Crystal  Space group  Functional  Volume per atom [Å³/atom]  experimental value
Sr4Pt4GeP3  No. 187  r²SCAN  22.5  -
potassium tetrabromozincate (K2ZnBr4)  No. 4  r2SCAN+rVV10  32.0  volume 32.63 Å³/atom (144 K, diffraction)